Calculated properties

| compound | symmetry | experiment | theory | remark | result |
|---|---|---|---|---|---|
| B4C | #8 | - | PBE | - | a-axis lattice constant 8.776 angstrom; lattice constant b 5.605 angstrom |
| half-Heusler HfNiSn | - | a = 6.084 Å (diffraction) | RPBE | - | a-axis lattice constant 6.171 angstrom |
| Sr2CuO2Br2 | #139 | a = 3.991, c = 17.136 Å (single crystal, single-crystal X-ray diffraction) | r2SCAN0 | - | a-axis lattice constant 3.967 angstrom; c lattice constant 17.902 angstrom |
| Cs4Ge(P2Se6)2 | Pca21 | a = 14.327, b = 7.62, c = 24.63 Å (293 K, diffraction, on the paper's own axes) | LDA | - | a-axis lattice constant 14.087 angstrom; lattice constant b 7.242 angstrom; c lattice constant 23.971 angstrom |
| K2CrO4 | Pnma | a = 7.663, b = 5.922, c = 10.388 Å (diffraction, on the paper's own axes) | HSE06+D3 | - | a-axis lattice constant 7.560 angstrom; lattice constant b 5.795 angstrom; c lattice constant 10.251 angstrom |
| cubic Laves phase HfCo2 | - | a = 6.918 Å (C15 Cu2Mg type) | AM05 | - | a-axis lattice constant 6.761 angstrom |
| Cs2CuCl4 | #62 | a = 9.65, b = 7.48, c = 12.26 Å (orthorhombic, single crystal, 0.3 K, Pnma setting, diffraction, on the paper's own axes) | HSE06+D3 | - | a-axis lattice constant 9.667 angstrom; lattice constant b 7.499 angstrom; c lattice constant 12.204 angstrom |
| wolframite-type MgWO4 | #13 | a = 4.688 Å (single crystal, 293 K, single-crystal X-ray diffraction, on the paper's own axes) | LAK | - | a-axis lattice constant 4.685 angstrom; lattice constant b 5.712 angstrom; c lattice constant 4.939 angstrom; angle between the a and c axes 90.44 deg |
| 211 MAX phase Nb2AlC | - | a = 3.107, c = 13.888 Å (X-ray diffraction) | HSE06+D3 | - | a-axis lattice constant 3.058 angstrom; c lattice constant 13.664 angstrom |
| ScCu2 | #139 | - | PBE+D3 | - | a-axis lattice constant 3.246 angstrom; c lattice constant 8.240 angstrom |
| CsCl-type TlBr | #221 | a = 3.97 Å (CsCl type, 298 K) | HSE06+D3 | - | a-axis lattice constant 3.929 angstrom |
| KY(TeO3)2 | #62 | a = 13.563, b = 5.991, c = 8.56 Å (298 K, diffraction, on the paper's own axes) | revPBE+D3 | - | a-axis lattice constant 13.461 angstrom; lattice constant b 6.073 angstrom; c lattice constant 8.479 angstrom |
| Ba4B11O20F | #36 | a = 18.811, b = 10.715, c = 8.603 Å (296 K, diffraction, on the paper's own axes) | vdW-DF2 | - | a-axis lattice constant 19.157 angstrom; lattice constant b 10.923 angstrom; c lattice constant 8.787 angstrom |
| LiNO3 | R-3c | a = 4.692, c = 15.206 Å (calcite type (NaNO3 structure), hexagonal cell, 293 K) | B3LYP | - | a-axis lattice constant 4.722 angstrom; c lattice constant 15.389 angstrom |
| hexagonal close-packed Lu | - | a = 3.505, c = 5.549 Å (hcp, 297 K) | BLYP | - | a-axis lattice constant 3.539 angstrom; c lattice constant 5.490 angstrom |
| YBCO-124 (Ba2YCu4O8) | - | a = 3.868, b = 27.15, c = 3.834 Å (11 K, diffraction, on the paper's own axes) | r2SCAN+U | - | a-axis lattice constant 3.859 angstrom; lattice constant b 27.271 angstrom; c lattice constant 3.867 angstrom |
| calomel (HgCl) | - | a = 4.478, c = 10.91 Å (calomel, tetragonal) | MS2 | - | a-axis lattice constant 4.545 angstrom; c lattice constant 10.981 angstrom |
| cohenite (Fe3C) | - | a = 5.084, b = 6.738, c = 4.514 Å (60 K, diffraction, on the paper's own axes) | PBE+D3 | - | a-axis lattice constant 4.977 angstrom; lattice constant b 6.684 angstrom; c lattice constant 4.421 angstrom |
| EuPd2Si2 | #139 | a = 4.24, c = 9.863 Å (300 K, powder X-ray diffraction) | BLYP | - | a-axis lattice constant 4.370 angstrom; c lattice constant 10.019 angstrom |
| B2 HfCo | - | a = 3.165 Å (primitive cubic, powder, mechanically alloyed) | LDA | - | a-axis lattice constant 3.076 angstrom |
| skutterudite RhSb3 | - | a = 9.229 Å (skutterudite, 298 K) | PBEsol | - | a-axis lattice constant 9.250 angstrom |
| C15 TmPt2 | - | a = 7.556 Å (MgCu2 type (C15)) | HSEsol | - | a-axis lattice constant 7.517 angstrom |
| ferrosilite (FeSiO3) | #61 | a = 5.239, b = 18.417, c = 9.073 Å (diffraction, on the paper's own axes) | PBE+D3 | D3 may have made this false; it relaxed far from the starting structure | a-axis lattice constant 5.347 angstrom; lattice constant b 19.136 angstrom; c lattice constant 8.939 angstrom |
| RbInS2 | #15 | a = 11.065, b = 11.064, c = 15.58 Å (single crystal, 153 K, single-crystal X-ray diffraction, on the paper's own axes) | PBEsol | - | a-axis lattice constant 11.077 angstrom; lattice constant b 11.077 angstrom; c lattice constant 15.558 angstrom; angle between the a and c axes 100.33 deg |
| Cs2AgInCl6 double perovskite | - | a = 10.47 Å (cubic double perovskite (elpasolite), 300 K, powder XRD) | rVV10 | - | a-axis lattice constant 10.540 angstrom |
| CdSc2S4 thiospinel | - | a = 10.726 Å (experimental value from ICSD) | vdW-DF3-opt2 | - | a-axis lattice constant 10.724 angstrom |
| hexagonal CrH | - | a = 2.727 Å (hcp) | r2SCAN+D3 | - | a-axis lattice constant 2.788 angstrom; c lattice constant 4.494 angstrom |
| alpha-SrSiO3 | - | a = 12.305, b = 7.129, c = 10.861 Å (single crystal, single-crystal diffraction, on the paper's own axes) | PBE | - | a-axis lattice constant 12.479 angstrom; lattice constant b 7.230 angstrom; c lattice constant 10.979 angstrom |
| Tl3TaS4 | #217 | a = 7.67 Å (diffraction) | LDA | - | a-axis lattice constant 7.466 angstrom |
| La3Ni | #62 | - | r²SCAN | - | a-axis lattice constant 7.104 angstrom; lattice constant b 10.273 angstrom; c lattice constant 6.686 angstrom |
| L21 Cu2NiSn | - | a = 5.964 Å (diffraction) | LDA | - | a-axis lattice constant 5.906 angstrom |
| Heusler Ni2NbSn | - | a = 6.156 Å (diffraction) | r2SCAN0 | - | a-axis lattice constant 6.104 angstrom |